{"compound": "rhombohedral FeLaO3", "space_group": "R-3c, No. 167", "method": "r2SCAN", "density of electronic states g(E) within roughly 0.2 eV on either side of the Fermi level [states/eV per atom]": 0.175, "spin polarization ratio near the Fermi energy [%]": -17.61, "highest spin moment of any atom [μB]": 4.044, "expt.": "FeLaO3 (Pnma): ordered moment 4.6 μB (for Fe)"}
{"compound": "WTa2Si2", "space_group": "P4/mbm, No. 127", "method": "PBEsol", "density of electronic states g(E) within roughly 0.2 eV on either side of the Fermi level [states/eV per atom]": 0.531, "Voigt–Reuss–Hill shear modulus [GPa]": 132.3, "VRH-averaged elastic modulus E [GPa]": 335.0, "c11 [GPa]": 424.2, "c12 [GPa]": 157.2, "c13 [GPa]": 173.0}
{"compound": "ZrS", "space_group": "P4/nmm, No. 129", "method": "r2SCAN", "cell parameter a [angstrom]": 3.600, "c [angstrom]": 5.554, "ρ [g/cm3]": 5.687, "⟨dNN⟩ [angstrom]": 2.622, "distance from sulfur to the closest atom in its first coordination shell [angstrom]": 2.622, "maximum first-shell bond length around sulfur [angstrom]": 2.865, "expt.": "a = 3.55, c = 6.31 Å (tetragonal)"}
{"compound": "Li2Sr2PBi", "space_group": "P-6m2", "method": "HSE06", "calculated lowest direct band-gap energy E_dir [eV]": 1.472}
{"compound": "NiTiNb2", "space_group": "P4mm, No. 99", "method": "MACE-MPA-0 (machine-learned potential)", "formation enthalpy [eV per atom]": -0.09}
{"compound": "Rh5Ti3", "space_group": "P4/mmm, No. 123", "method": "r2SCAN", "formation enthalpy [eV per atom]": -0.70}
{"compound": "SrSnS2", "space_group": "P4/mmm", "method": "TASK", "mh* (harmonic average over directions) [m₀]": 0.082}
{"compound": "TaTiRu4Rh2", "space_group": "P4/mmm", "method": "HSE06", "density of electronic states g(E) within roughly 0.2 eV on either side of the Fermi level [states/eV per atom]": 0.842}
{"compound": "SnSSe", "space_group": "I212121, No. 24", "method": "PBEsol", "remark": "without LO-TO splitting", "maximum zone-center phonon frequency (no LO-TO splitting) [cm^-1]": 327}
{"compound": "ReLiO4", "space_group": "I-4, No. 82", "method": "mBEEF", "remark": "doubtful", "volume [A^3/atom]": 24.5, "expt.": "ReLiO4 (P-1): volume 14.47 Å³/atom (diffraction)"}
{"compound": "Al3NiCoRu", "space_group": "P4mm, No. 99", "system": "+2% biaxial strain in the (001) plane", "method": "HSE12", "calculated bandgap [eV]": 0.00}
{"compound": "MnTa2Ti", "space_group": "P4/mmm, No. 123", "method": "AM05", "calculated bandgap [eV]": 0.00}
{"compound": "CuPdSi2", "space_group": "P4/mmm, No. 123", "method": "PBEsol", "formation enthalpy [eV per atom]": -0.09}
{"compound": "MoNb2S5Se", "space_group": "Cm, No. 8", "method": "r2SCAN+D3(BJ)", "average nearest-neighbor distance at the 6-coordinate Nb site [angstrom]": 2.471}
{"compound": "HfCa4Ba2O8", "space_group": "I4/mmm, No. 139", "method": "r2SCAN", "remark": "doubtful", "mh* (harmonic average over directions) [m₀]": 0.795}
{"compound": "AlGa3Ca2", "space_group": "Cm, No. 8", "method": "MACE-MPA-0 (machine-learned potential)", "remark": "without LO-TO splitting", "maximum zone-center phonon frequency (no LO-TO splitting) [cm^-1]": 256}
{"compound": "Pb3Pt5", "space_group": "Cmmm, No. 65", "system": "on the lattice of Rh5Pb3", "method": "PET-OMat-S (machine-learned potential)", "remark": "without LO-TO splitting", "maximum zone-center phonon frequency (no LO-TO splitting) [cm^-1]": 167}
{"compound": "Y2C", "space_group": "Cmcm, No. 63", "method": "WC", "remark": "doubtful: it includes the strain energy of another functional's geometry", "total energy with respect to the R-3m structure [meV atom⁻¹]": 87.33}
{"compound": "Ni3SnGe2", "space_group": "P6/mmm, No. 191", "method": "PBEsol", "B0 [GPa]": 146}
{"compound": "Zr2HfK3Te6", "space_group": "Cm, No. 8", "method": "PBEsol", "remark": "doubtful: it relaxed to a cell whose proportions differ from the given one's by over 8%", "density of electronic states g(E) within roughly 0.4 eV on either side of the Fermi level [states/eV per atom]": 0.475, "Voigt–Reuss–Hill shear modulus [GPa]": 20.93, "VRH-averaged elastic modulus E [GPa]": 53.05, "highest phonon frequency at q = 0 for the cell used in the calculation [cm^-1]": 216.3, "alloy formation enthalpy from the R3m parent compounds KZrTe2 and KHfTe2 [meV atom⁻¹]": -1.581, "Hill-averaged Poisson ratio": 0.267}
{"compound": "MoCs2OF5", "space_group": "I4mm, No. 107", "system": "-2.4% biaxial strain in the (001) plane", "method": "PBEsol0", "total magnetic moment per atom [Bohr magnetons per atom]": 0.11}
{"compound": "SnCaK4Se2Te2", "space_group": "Pm, No. 6", "method": "PBEsol+D3(BJ)", "remark": "doubtful: it includes the strain energy of another functional's geometry", "formation enthalpy [eV per atom]": -0.96}
{"compound": "Ag2Mg2Ba", "space_group": "I4/mmm, No. 139", "method": "r2SCAN", "minimum optical phonon frequency ω_min at the Γ point (imaginary modes negative) [cm^-1]": 80.99}
{"compound": "ZnHgTe2", "space_group": "P-4m2, No. 115", "system": "+3% biaxial strain in the (001) plane", "method": "GW (G0W0 from r2SCAN)", "calculated bandgap [eV]": 0.78}
{"compound": "Al5PSb4", "space_group": "I-4, No. 82", "system": "+1.2% biaxial strain in the (001) plane", "method": "r2SCAN", "ε⊥ (normal to the (001) plane) [%]": -1.150}
{"compound": "Pb2MgI6", "space_group": "C2/m, No. 12", "system": "-3% uniaxial strain along [010]", "method": "PET-MAD-S 1.6+D3(BJ) (machine-learned potential)", "volume [A^3/atom]": 39.5}
{"compound": "Ba2Li", "space_group": "I4/mcm", "system": "on the lattice of Ba2Zn", "method": "HSE06", "density of electronic states g(E) within roughly 0.2 eV on either side of the Fermi level [states/eV per atom]": 1.111}
{"compound": "GaZn2PN4", "space_group": "I-4, No. 82", "system": "+2% biaxial strain in the (001) plane", "method": "HSE06", "ε⊥ (normal to the (001) plane) [%]": -2.288}
{"compound": "PbFCl-type ZrOS", "method": "MN15", "calculated lowest direct band-gap energy E_dir [eV]": 3.302}
{"compound": "Al2InP2Sb", "space_group": "I-4m2, No. 119", "system": "at 8 GPa", "method": "HSE06", "calculated lowest direct band-gap energy E_dir [eV]": 1.726}
{"compound": "Ta3W", "space_group": "Cmcm", "system": "on the lattice of V3W", "method": "r2SCAN", "electrical resistivity at 300 K [μΩ-cm]": 5.9}
{"compound": "CuTiY", "space_group": "P4/nmm, No. 129", "method": "MACE-MPA-0 (machine-learned potential)", "B0 [GPa]": 65}